DFT results

We ran DFT (r2SCAN) on SrCu₂GeS₄ (P3₂21, trigonal) (+1.5% uniaxial strain along [11-20]) and found that its strain energy Es is 1.118 meV atom⁻¹ and its axial stress under uniaxial loading (tensile positive) is 1.239 GPa.

We ran rVV10 on C₆H₁₆Al₂Cl₄N₂ (P1̄, triclinic) (at 1.5 GPa) and found that its reciprocal of the direction-averaged inverse hole effective mass is 2.455 mₑ.

We ran r²SCAN+SOC on BaPt₃Cu₂ (P6/mmm, hexagonal) (-1.2% uniaxial strain along [0001]) and found that its V/N is 17.9 Å^3/atom.

As measured, Xe (solid, Fm-3m) at ambient pressure has a refractive index of 1.443 (at 546.1 nm, solid at the triple point). When Xe (Im3̄m, cubic) (at 0.5 GPa) is calculated with QSGW, the onset of the high-absorption region (α ≥ 10/μm) is 10.49 eV, the reflectivity at 589 nm is 3.805 %, the index of refraction at 589 nm is 1.485, the absorption index k at 589 nm is 0.000, the index of refraction at 193 nm is 1.581 and the absorption index k at 193 nm is 0.000.

Measurements on unstrained RuAl2 (Fddd) find a band gap of 0.3 eV (polycrystal, 95% dense, Arrhenius fit of resistivity above 500 K). We ran AM05 on TiSi2-type RuAl₂ (+3.6% uniaxial strain along [010]) (remark: doubtful: the gap is so narrow that the bands may be crossed or inverted) and found that its calculated Eg is 0.06 eV.

When Ti₃VO₈ (C222, orthorhombic) is calculated with DFT (PBEsol), the net magnetic moment μ is 0.08 μ_B/atom.

In the lab, Ag3CuS2 (I41/amd) shows an optical gap of 1.05 eV (at room temperature, by diffuse reflectance, on a powder). When Ag₃CuS₂ (I4₁/a, tetragonal) (+1.6% biaxial strain in the (001) plane, other dimensions held) is calculated with DD-r²SCANH, the calculated Eg is 1.96 eV.

When AlB2-type ZrB2 (P6/mmm) (+1% uniaxial strain along [0001]) is calculated with DFT (LDA), the DOS within ~0.2 eV of EF is 0.104 states/eV per atom, the strain energy Es is 1.117 meV atom⁻¹ and the axial stress under uniaxial loading (tensile positive) is 4.100 GPa.

When rhombohedral LaNiO₃ (+3% biaxial strain in the (0001) plane, other dimensions held) is calculated with DFT (r2SCAN), the DOS within ~0.2 eV of EF is 0.342 states/eV per atom, the strain energy Es is 25.29 meV atom⁻¹ and the direction-averaged in-plane stress σip (positive for tension) is 11.38 GPa.

When BaAg2IrF8 (P2/m) is calculated with SevenNet-0 (machine-learned potential), the lowest ω_opt(Γ) (< 0 if imaginary) is 34.10 cm⁻¹.

We ran HSE12 on SrMgPt₂Si₂ (P3̄m1, trigonal) and found that its calculated Eg is 0.00 eV.

When AuIn₂ (Pnma, orthorhombic) (+2% biaxial strain in the (010) plane, other dimensions held) is calculated with DFT (r2SCAN), the DOS within ~0.4 eV of EF is 0.391 states/eV per atom, the strain energy Es is 7.728 meV atom⁻¹ and the direction-averaged in-plane stress σip (positive for tension) is 2.613 GPa.

When Ti₂CoPtSi₂ (R3m, rhombohedral) is calculated with DFT (PBEsol), the V/N is 15.6 Å^3/atom.

When W₃S₄Se₂ (P3m1, trigonal) is calculated with DFT (LDA), the calculated Eg is 0.91 eV.

We ran rSCAN on Rb₂MgMnF₆ (P4/mmm, tetragonal) (remark: not the ground state) and found that its net magnetic moment μ is 0.50 μ_B/atom.

When Ca₃PdGa₃Ge₂ (P6̄2m, hexagonal) is calculated with DFT (PBEsol), the V/N is 19.8 Å^3/atom.

When Ga₄Al₂P₃As₃ (Pm, monoclinic) is calculated with DFT (r2SCAN), the heat of formation is -0.55 eV/atom.

We ran r²SCAN+rVV10 on PbGe14Si (P3m1) and found that its DOS within ~0.4 eV of EF is 0.096 states/eV per atom.

We ran DFT (PBEsol) on Sn₃ZrO (Pm3̄m, cubic) and found that its V/N is 20.0 Å^3/atom.

We ran DFT (r2SCAN) on LiCd₂GaSe₃S (Cm, monoclinic) (Cm order with 50% unlike pairs) and found that its V/N is 25.0 Å^3/atom.

We ran DFT (PBEsol) on Ta₆W (C2/m, monoclinic) (+3% biaxial strain in the (010) plane) and found that its V/N is 17.8 Å^3/atom.

When Sn₃CdS₄ (Pm3̄m, cubic) is calculated with DFT (r2SCAN), the DOS within ~0.2 eV of EF is 0.130 states/eV per atom, the Hill shear modulus is 31.70 GPa, the modulus of elasticity (Hill average) is 81.57 GPa, the single-crystal elastic constant C11 is 143.6 GPa, the single-crystal elastic constant C12 is 23.83 GPa and the single-crystal elastic constant C44 is 20.10 GPa.

When TaNbPdTe₆ (Cm, monoclinic) is calculated with DFT (LDA), the calculated Eg is 0.00 eV.

When Sr₂Cr₃O₅ (Cmmm, orthorhombic) is calculated with DFT (LDA), the DOS within ~0.2 eV of EF is 0.711 states/eV per atom, the spin polarisation near the Fermi level is 69.33 % and the largest atomic spin magnetic moment is 3.348 Bohr magnetons.